Simulation summary

Compound; Symmetry; Case; Theory; Result; measured
RbAs4N3O6; P6/mmm, no. 191; -; SOGGA; "hole mass (harmonic mean over directions) 2.019 m_e; median energy of the optical transitions 7.038 eV"; -
Ge3As2Sb; C2/m, no. 12; +3% biaxial strain parallel to (001), zero out-of-plane strain; optPBE-vdW; computed band gap 0.00 eV; -
TaNbCo3Al3; P4mm, no. 99; +2% biaxial strain parallel to (001), zero out-of-plane strain; DFT-r2SCAN; "energy relative to the unstrained cell 12.27 meV/atom; mean in-plane stress, positive in tension 7.013 GPa"; -
NaAg3SnTe4; P-43m, no. 215; -; DFT-HSE06; computed smallest direct gap 0.408 eV; -
Sn6AlGaN2; Amm2; -; DFT-r2SCAN; formation energy 0.44 eV per atom; -
FeGe2F6; P-1, no. 2; -1% biaxial strain parallel to (001); optPBE-vdW; magnetic moment 0.44 μB per atom; -
LiHfCoGe; F-43m, no. 216; -; WC; "hole mass (harmonic mean over directions) 1.173 m_e; shear modulus (Hill average) 86.27 GPa; Young's modulus (Hill average) 216.6 GPa; elastic constant C11 235.9 GPa; elastic constant C12 103.6 GPa"; -
tolbachite (CuCl2); C2/m; -; rev-vdW-DF2; "density 3.472 g/cm³; mean distance to the nearest neighbour 2.286 Å; lattice constant a 6.840 Å; lattice constant b 3.316 Å; lattice constant c 6.535 Å; β of the conventional cell 119.8 °"; density 3.4 g/cm³ (tolbachite), a = 6.904, b = 3.3, c = 6.824 Å (298 K, powder X-ray diffraction, on the paper's own axes)
ordered Rb0.25K0.75I; Cmmm, no. 65; constrained to the RbTl3I4 lattice; DFT-r2SCAN; "shear modulus (Hill average) 6.48 GPa; Young's modulus (Hill average) 16.66 GPa; Poisson's ratio (Hill average) 0.286; longitudinal speed of sound in a polycrystal 2.582 km/s; transverse speed of sound in a polycrystal 1.414 km/s"; -
CO2; R-3c; at 1 GPa; GW (G0W0@r2SCAN); computed band gap 10.57 eV; -
Pt4Cu3; I4/mmm; -; optPBE-vdW; computed band gap 0.00 eV; -
MoIr3Pt4; I4/mmm, no. 139; -; PET-OMat-S (machine-learned potential); volume 15.1 Å³ per atom; -
MgHg2S3; Cc, no. 9; -1.2% [010] uniaxial strain; PBEsol+D3(BJ); "energy relative to the unstrained cell 0.333 meV/atom; uniaxial stress, positive in tension -0.463 GPa"; -
BaAlBO3F2; P63/m; at 4 GPa; DFT-HSE06; change in volume -4.964 %; -
UNi4In; F-43m, no. 216; -; DFT-r2SCAN; "density of states within about 0.2 eV of the Fermi level 1.163 states/eV per atom; spin polarisation near the Fermi level 33.33 %; largest spin moment on one atom 1.551 μB"; -
LuScH2ClI3; P3m1, no. 156; -; DFT (LDA); hole mass (harmonic mean over directions) 1.505 m_e; -